At the GGA-PBE level, orthorhombic In2GaAlN4 (indium gallium aluminum nitride) (Aem2, no. 39) shows a cell volume per atom of 13.4 Å³ per atom.
At the GGA-PBE level, K6ZnSe4 (P63mc) (at 1 GPa) shows a cell volume per atom of 31.8 Å³ per atom.
At the GGA-PBEsol level, trigonal Ga5BAs6 (P3m1, no. 156) shows a cell volume per atom of 21.5 Å³ per atom.
According to GGA-PBEsol, monoclinic Ba-Yb-Mg-Bi compound BaYbMg4Bi4 (C2/m, no. 12) has a cell volume per atom of 31.3 Å³ per atom.
At the PBE+D3(BJ) level, trigonal TaMoS3Se (P3m1, no. 156) (+2% (0001) biaxial strain) shows a cell volume per atom of 19.2 Å³ per atom.
According to MACE-MPA-0 (machine-learned potential), rhombohedral strontium stannate (R-3, no. 148) (uniaxial strain ε = -3% along [0001]) has a cell volume per atom of 15.0 Å³ per atom. As measured, unstrained SrSnO3 (Pnma) has a volume of 13.07 Å³/atom (diffraction).
At the GGA-PBE level, monoclinic Sc2AlBN4 (Cm, no. 8) shows a cell volume per atom of 11.4 Å³ per atom.
At the MACE-MPA-0 (machine-learned potential) level, tetragonal HfZr3S8 (hafnium zirconium sulfide) (P-4m2, no. 115) shows a cell volume per atom of 20.9 Å³ per atom.
At the BLYP level, trigonal B2NP (P3m1, no. 156) shows a cell volume per atom of 9.1 Å³ per atom.
At the PET-OMAD-S (machine-learned potential) level, trigonal PbGe3 (lead germanide) (P3m1, no. 156) shows a cell volume per atom of 27.2 Å³ per atom.
According to PBE+D3(BJ), hexagonal niobium disulphide (P63/mmc, no. 194) has a cell volume per atom of 18.2 Å³ per atom.
At the GFN1-xTB (tight binding) level, rhombohedral SnSiGe2 (R3m, no. 160) (+3% (0001) biaxial strain) shows a cell volume per atom of 26.4 Å³ per atom.
According to GGA-PBEsol, Y3Sc4InN8 (Pmmm) has a cell volume per atom of 12.6 Å³ per atom.
At the GGA-PBEsol level, cubic boron arsenide shows a cell volume per atom of 13.6 Å³ per atom. When it is measured, the volume is 13.63 Å³/atom (diffraction).
According to GGA-PBEsol, monoclinic YScSi2O7 (C2, no. 5) has a cell volume per atom of 12.1 Å³ per atom.
According to MACE-MPA-0 (machine-learned potential), cubic titanium monosilicide (Fm-3m, no. 225) has a cell volume per atom of 16.1 Å³ per atom.
At the GFN1-xTB (tight binding) level, cubic TiS2 (Fd-3m) (at 6 GPa) shows a cell volume per atom of 16.4 Å³ per atom. As measured, TiS2 (C2/m) at ambient pressure has a volume of 39.12 Å³/atom (diffraction).
According to GGA-PBEsol, trigonal MnZnO2 (manganese zinc oxide) (P3m1, no. 156) (spin-polarized, FM) has a cell volume per atom of 12.5 Å³ per atom.
At the MACE-MPA-0 (machine-learned potential) level, orthorhombic ZrTiSe4 (zirconium titanium selenide) (Cmmm, no. 65) shows a cell volume per atom of 25.3 Å³ per atom. Experiment gives ZrTiSe4 (P2/m) a volume of 23.13 Å³/atom (diffraction).
At the SevenNet-l3i5 (machine-learned potential) level, trigonal PbSi5Ge6 (P3m1, no. 156) (uniaxial strain ε = +2% along [0001]) shows a cell volume per atom of 23.8 Å³ per atom.
At the GGA-PBEsol level, orthorhombic Sn2PbSi5 (tin lead silicide) (Cmm2, no. 35) shows a cell volume per atom of 25.4 Å³ per atom.
According to PBEsol+U, CdZnSSe (R3m) (+0.5% biaxial strain in the (0001) plane) has a cell volume per atom of 23.2 Å³ per atom.
According to SevenNet-0 (machine-learned potential), rhombohedral CsLaCl4 (cesium lanthanum chloride) (R-3m, no. 166) (under 1.5 GPa) has a cell volume per atom of 32.5 Å³ per atom.
At the LDA level, Ba2TiSnO6 (Fm-3m) (at 6 GPa) shows a cell volume per atom of 12.7 Å³ per atom.